Simulation summary

## Cd2Mg5S7 in No. 160
r²SCAN results
volume: 23 Å^3/atom

## La2NiCu in No. 38
HSE06 results
volume: 25 Å^3/atom

## PtAg in Pm-3m
PET-OMat-S (machine-learned potential) results
volume: 17 Å^3/atom

## chalcopyrite CuAlS2 in I-42d
r²SCAN results
volume: 18 Å^3/atom
measured: volume 18.38 Å³/atom (diffraction)

## CrZrCN in No. 160
r²SCAN results
remark: not the ground state
volume: 11 Å^3/atom

## B2SbAs in No. 115
PBEsol results
volume: 16 Å^3/atom

## NiCuIn in F-43m
WC results
volume: 16 Å^3/atom

## CaZn2Al2 in P4/mmm
r²SCAN results
volume: 19 Å^3/atom

## Cu3AlS4 in No. 121
MACE-MPA-0 (machine-learned potential) results
volume: 18 Å^3/atom

## PdGaIn4 in No. 123
r²SCAN results
volume: 23 Å^3/atom

## Ca3GaO in Pm-3m, -0.8% biaxial strain in the (001) plane
HSEsol results
remark: doubtful: the k-mesh, or the interpolation on it, may be too coarse
volume: 21 Å^3/atom

## PbSi3 in No. 12
r²SCAN results
volume: 24 Å^3/atom